crystal  symmetry  theory  mean atomic volume [Å³ per atom]  lab value
RbLu3O5 (rubidium lutetium oxide)  R3m, rhombohedral  r²SCAN+rVV10  14.5  -
intermetallic RhPb  P63/mmc, hexagonal  r2SCAN  20.6  RhPb (P6/mmm): volume 20.61 Å³/atom (diffraction)
BaLaMgTaO6  P21/m  r2SCAN  13.1  -
SrClF  I41md, tetragonal  r2SCAN  20.8  SrClF (P4/nmm): volume 19.74 Å³/atom (diffraction)
LiOH·H2O  C2/m  optB86b-vdW  9.2  -
LuIr2Ge (lutetium iridium germanide)  I41/amd, tetragonal  PBE  18.6  -
SrI (strontium iodide)  Ibam, orthorhombic  r²SCAN+rVV10  41.3  -
Cs2Ti2O5  R-3m  r2SCAN  20.0  -